Computed values

compound  symmetry  case  experiment  method  remark  result
trigonal MnVAsSb  P3m1  -  -  GGA-PBE  doubtful: it includes the strain energy of another functional's geometry  heat of formation -0.1 eV atom⁻¹
monoclinic FeCoNi  P2/m  -  Fe0.333Co0.333Ni0.333 (alloy, Fm-3m): saturation moment per atom 1.702 μB (5 K, SQUID magnetometry)  revTPSS  -  total magnetic moment per atom 1.7 Bohr magnetons per atom
Hf2CoNi3Si4  C222  -  -  SevenNet-0 (machine-learned potential)  -  cell volume per atom 14 A^3/atom
orthorhombic ordered Hf0.5Zr0.5GeO4  C222  -  -  CHGNet 0.3.0 (machine-learned potential)  -  cell volume per atom 13 A^3/atom
CoGe  F-43m  -  -  SevenNet-l3i5 (machine-learned potential)  -  total-energy difference E − E_P213 641.1 meV atom⁻¹
trigonal HgMnTe2  P-3m1  -  -  GGA-PBE  -  total magnetic moment per atom 0.6 Bohr magnetons per atom
tetragonal TiO2  P4_2/nmc  -  TiO2 (anatase, I41/amd): band gap 3.2 eV  GW (G₀W₀@PBE)  -  calculated energy gap 3.8 eV
trigonal Sn2CSi  P3m1  -  -  r²SCAN  -  calculated energy gap 0.0 eV
WSeTe  -  two-dimensional structure, in-plane strain: +2%, biaxial  -  Stillinger-Weber (force field)  without LO-TO splitting  highest Γ-point phonon frequency 344 cm^-1
Pb2ZrTiO6  P4/mmm  started as Cmmm  -  GGA-PBEsol  -  calculated energy gap 2.2 eV
VReSe4  P-6m2  -  -  PBE+D3(BJ)  -  ρ 8.056 g/cm3; average nearest-neighbour interatomic distance 2.495 angstrom; a 3.296 angstrom; lattice constant c 12.12 angstrom; average V-site bond length (6 nearest neighbors) 2.471 angstrom
orthorhombic VS  Cmcm  constrained to the VSe lattice  -  GGA-PBE  -  total magnetic moment per atom 0.0 Bohr magnetons per atom
zincblende CdTe  F-43m  +2.4% [111] uniaxial strain, lateral dimensions fixed  unstrained CdTe (zincblende, F-43m): band gap 1.49 eV (298 K, direct)  GLLB-SC  -  calculated energy gap 1.2 eV
trigonal YMoSe3  P3m1  -  -  PBE+D3(BJ)  -  mean density of states in a window of roughly ±0.2 eV centred on E_F 0.482 states/eV per atom; spin polarization P close to the Fermi level 1.96 %; maximum atom-resolved spin moment 1.049 μB
monoclinic ordered Ga0.6Al0.4P0.8As0.2  Cm  +3% [001] uniaxial strain, lateral dimensions fixed  -  HSE06@PBE  -  calculated energy gap 2.0 eV
cubic CoCu  Pm-3m  -  -  GGA-PBE  -  cell volume per atom 11 A^3/atom
Ga2Al2Sb3As  Fmm2  -  -  GGA-PBE  -  cell volume per atom 28 A^3/atom
HfTi3NbN5  I4mm  -  -  PET-OMat-S (machine-learned potential)  without LO-TO splitting  highest Γ-point phonon frequency 602 cm^-1
cubic MoNi2Sn  Fm-3m  +1.5% biaxial strain parallel to (001), zero out-of-plane strain  -  GGA-PBE  -  mean density of states in a window of roughly ±0.2 eV centred on E_F 0.991 states/eV per atom; average v_F 2.275 10⁵ m/s; spin polarization P close to the Fermi level 37.94 %; maximum atom-resolved spin moment 0.914 μB
orthorhombic Ga3AsSb2  Imm2  -0.8% [100] uniaxial strain  -  GGA-PBE  -  strain energy 0.463 meV atom⁻¹; uniaxial tensile stress (negative in compression) -0.672 GPa
tetragonal Pt2Ru3  I4/mmm  -  -  GGA-PBE  -  mean density of states in a window of roughly ±0.2 eV centred on E_F 1.147 states/eV per atom
orthorhombic Rb2NiTe2  Immm  -2% [010] uniaxial strain  -  GGA-PBE  -  a 3.922 angstrom; b lattice parameter 8.018 angstrom; lattice constant c 10.97 angstrom; ρ 4.666 g/cm3; average nearest-neighbour interatomic distance 3.016 angstrom; shortest bond length from Rb to its first coordination sphere 3.696 angstrom
tetragonal Li2BaTa2O7  I4/mmm  +0.75% [110] uniaxial strain  -  SCAN  -  calculated energy gap 2.6 eV
Li2Co3F8  R-3m  -  -  GGA-PBEsol  -  total magnetic moment per atom 0.7 Bohr magnetons per atom
monoclinic SnSi5  P2_1/m  +1% equibiaxial strain in (001)  -  WC  -  calculated minimum vertical band gap 0.250 eV
Ge5C3  P3m1  at 4 GPa  -  GFN1-xTB (tight binding)  -  mean density of states in a window of roughly ±0.2 eV centred on E_F 0.399 states/eV per atom
orthorhombic Mn2TaSi2  Pbcm  -  -  GGA-PBE  -  a 7.338 angstrom; b lattice parameter 7.093 angstrom; lattice constant c 4.941 angstrom
rhombohedral TiSi4C5  R3m  -  -  GGA-PBEsol  -  harmonic average of the effective mass of holes over crystal directions 0.797 m0
HfCo2  Fd-3m  on the lattice of TiCo2  -  r²SCAN  -  total magnetic moment per atom 0.5 Bohr magnetons per atom
NaTi2CAs  P4mm  -3.6% uniaxial strain along [100]  -  GGA-PBEsol  -  strain energy 8.142 meV atom⁻¹; uniaxial tensile stress (negative in compression) -3.390 GPa
monoclinic SnMgO2  P2_1/m  -  -  GGA-PBEsol  -  harmonic average of the effective mass of holes over crystal directions 1.170 m0
hexagonal Hf9WFe3P  P6_3/mmc  -  -  GGA-PBE  -  heat of formation -0.3 eV atom⁻¹